First-principles data

B2 TiRu (Pm-3m); DFT-LDA; atomic volume 13.9 Å³ per atom [lab value: volume = 14.47 Å³/atom (diffraction)]
NiO2 (P6_3mc), +0.75% isotropic strain within the (0001) plane; r2SCAN+D3(BJ); atomic volume 9.8 Å³ per atom
HfNiPtPd (Pmmm); GGA-PBEsol; atomic volume 14.7 Å³ per atom
zinc-blende AlAs, +1.5% isotropic strain within the (001) plane; GFN1-xTB (tight binding); atomic volume 21.9 Å³ per atom [lab value: unstrained AlAs (F-43m): volume = 22.67 Å³/atom (diffraction)]
MgTlBi (F-43m); PET-OMat-S (machine-learned potential); atomic volume 31.1 Å³ per atom
ZrS2 (P6_3mc), +3.6% strain applied along the [0001] axis; HSE06+D3; atomic volume 24.3 Å³ per atom
CoAuSn4 (P4/mmm); GGA-PBEsol; atomic volume 21.8 Å³ per atom
Li2Ta2SeS3 (P3m1); GGA-PBEsol; atomic volume 15.8 Å³ per atom
MgIr3 (Imm2), at 12 GPa; r²SCAN; atomic volume 13.8 Å³ per atom
InGa2Al3P6 (P-4m2), under an applied pressure of 0.5 GPa; PBEsol+D3; atomic volume 20.8 Å³ per atom
MnP-type PdSi (Pnma), -1.2% isotropic strain within the (100) plane; r2SCAN-L; atomic volume 14.8 Å³ per atom [lab value: unstrained PdSi (Pnma): volume = 14.65 Å³/atom (diffraction)]
In3Zn2Sn (P4/mmm); PET-MAD-S 1.6 (machine-learned potential); atomic volume 22.2 Å³ per atom